Compound & Space group & System & Functional & Remark & Result & experiment \\
\hline
BeCd$_{5}$Te$_{6}$ (beryllium cadmium telluride) & P3m1, #156 & - & LDA & - & m$_{h}$* (harmonic average over directions) 0.178 m_e & - \\
ZrMo$_{3}$ intermetallic & Fm-3m, #225 & - & GGA-PBEsol & - & C44 56.27 GPa; Poisson's ratio (Hill) 0.347; longitudinal sound velocity v$_{l}$ (polycrystalline) 5.784 km/s; transverse acoustic velocity v$_{T}$ in polycrystalline form 2.799 km/s; θ$_{D}$^el 368.5 K & - \\
W$_{5}$CoRu$_{5}$Pt intermetallic & Imm2, #44 & - & r²SCAN & - & volume per atom 14.3 Å^3/atom & - \\
SrY2Te4 & P2/m & - & r²SCAN & - & incompressibility 33 GPa & - \\
MgRuO$_{4}$ (magnesium ruthenium oxide) & I4$_{1}$/amd, #141 & - & r²SCAN & - & net magnetization 0.00 Bohr magnetons per atom & - \\
TiNb$_{6}$In intermetallic & Amm2, #38 & - & r²SCAN & - & density 8.172 g/cm3; average nearest-neighbor distance 2.820 angstrom; unit-cell parameter a 3.372 angstrom; lattice constant b 9.304 angstrom; cell parameter along the c axis 9.329 angstrom; mean In-site bond distance (CN = 14) 3.117 angstrom & - \\
AlGa$_{3}$SeTe$_{3}$ & Cm, #8 & - & rev-vdW-DF2 & doubtful: it relaxed to a cell whose proportions differ from the given one's by over 8% & m$_{h}$* (harmonic average over directions) 0.189 m_e & - \\
SrScFe$_{4}$Ge$_{4}$ (strontium scandium iron germanide) & C2/m, #12 & - & LDA & - & net magnetization 0.39 Bohr magnetons per atom & - \\
MnFe$_{2}$Pd$_{2}$Ni$_{7}$ intermetallic & Pmm2, #25 & ε$_{biax}$ = +3% in the (001) plane & GGA-PBEsol & - & volume per atom 11.8 Å^3/atom & - \\
B$_{2}$FeInO$_{6}$ & R-3, #148 & uud spin arrangement & r²SCAN & - & largest local magnetic moment (spin contribution) 4.149 μ_B; energy referenced to the calculation started from parallel spins -12.22 meV per Fe atom & - \\
Y$_{2}$Cu$_{4}$Bi$_{5}$ intermetallic & I4/mmm, #139 & - & GGA-PBEsol & - & near-Fermi-level density of states (DOS, window half-width ≈ 0.4 eV) 0.340 states/eV per atom; C11 115.8 GPa; C12 53.21 GPa; C13 56.40 GPa; C33 90.35 GPa; C44 -3.19 GPa & - \\
BaMoSe$_{3}$ (barium molybdenum selenide) & P6$_{3}$/mmc, #194 & external pressure of 1 GPa & r²SCAN & - & unit-cell parameter a 7.034 angstrom; cell parameter along the c axis 6.010 angstrom; density 6.064 g/cm3; average nearest-neighbor distance 2.757 angstrom; minimum first-shell distance around Se 2.567 angstrom; maximum distance from Se to its first-shell neighbors 2.567 angstrom & - \\
I$_{2}$OZr & R3m, #160 & - & MS0 & doubtful: it includes the strain energy of another functional's geometry & ΔE$_{f}$ -1.87 eV/atom & - \\
HfRuBr$_{6}$ (hafnium ruthenium bromide) & P-31m, #162 & - & rev-vdW-DF2 & - & C33 60.13 GPa; C44 6.59 GPa; Poisson's ratio (Hill) 0.239 & - \\
Y3TaO7 & Cmcm & +4.5% shear strain between [001] and [100] & HSE & - & average nearest-neighbor distance 2.085 angstrom; minimum first-shell distance around O 1.966 angstrom; maximum distance from O to its first-shell neighbors 2.359 angstrom & - \\
PtPdRb₂O₄ & Amm2, orthorhombic & (100) in-plane biaxial strain of +2.4%, no out-of-plane cell relaxation & OFR2 & - & calculated VBM–CBM gap 0.00 eV & - \\
Co$_{2}$PtNi intermetallic & P4/mmm, #123 & ε$_{biax}$ = -2.4% in the (001) plane & EAM (force field) & - & volume per atom 11.5 Å^3/atom & - \\
NbAg$_{2}$ intermetallic & P6/mmm, #191 & - & RPA@r2SCAN & - & ΔE$_{f}$ 0.24 eV/atom & - \\
AlSc$_{2}$InN$_{4}$ (aluminum scandium indium nitride) & P2/m, #10 & - & B3LYP & - & calculated lowest direct band-gap energy E$_{dir}$ 3.157 eV & - \\
Sn$_{3}$WN$_{6}$ (tin tungsten nitride) & Cmc2$_{1}$, #36 & - & r²SCAN & - & calculated lowest direct band-gap energy E$_{dir}$ 0.997 eV & - \\
Ge5Si8C & R3m & -3% biaxial strain in the (0001) plane & vdW-DF & - & volume per atom 20.2 Å^3/atom & - \\
FeCo$_{2}$B (iron cobalt boride) & Pnma, #62 & ε$_{biax}$ = +0.5% in the (100) plane & GGA-PBEsol & - & volume per atom 9.2 Å^3/atom & - \\
Fe$_{4}$Co$_{6}$Pd$_{5}$Pt intermetallic & P-1, #2 & - & EAM (force field) & without LO-TO splitting & ω$_{max}$(Γ) 285 cm-1 & - \\
MgMnO$_{3}$ (magnesium manganese oxide) & Cmcm, #63 & at the lattice parameters of MgVO$_{3}$ & r²SCAN & - & largest local magnetic moment (spin contribution) 2.617 μ_B & unstrained MgMnO3 (R-3): ordered moment 2.527 μB (for Mn, 3 K, powder neutron diffraction) \\
Xe & Fm-3m, #225 & - & r2SCAN+D3(BJ) & - & conduction-band effective mass 0.40 m_e & - \\
Mg$_{4}$S$_{2}$SeTe & I-42m, #121 & - & GGA-PBEsol & - & calculated lowest direct band-gap energy E$_{dir}$ 2.165 eV & - \\
pyrochlore Bi2Sn2O7 & Fd-3m & - & HSE & - & volume per atom 13.6 Å^3/atom & - \\
Mn3Pd5 & P2/m & - & GGA-PBEsol & - & net magnetization 0.00 Bohr magnetons per atom & - \\
ordered Si$_{2.5}$Sn$_{1.5}$C & Cm, #8 & - & SevenNet-0 (machine-learned potential) & - & incompressibility 68 GPa & - \\
rocksaline MgMoN$_{2}$ & - & +1% uniaxial deformation along [11-20], cell otherwise fixed & HSE & - & average nearest-neighbor distance 2.112 angstrom; minimum first-shell distance around Mg 2.147 angstrom; maximum distance from Mg to its first-shell neighbors 2.156 angstrom & - \\
C$_{10}$H$_{7}$I$_{2}$NO$_{3}$S & P-1, #2 & - & r2SCAN+D3(BJ) & - & volume per atom 13.1 Å^3/atom & - \\
Ca$_{8}$Cl$_{8}$SeTe$_{3}$ & C2/m, #12 & - & r²SCAN & - & conduction-band effective mass 0.72 m_e & - \\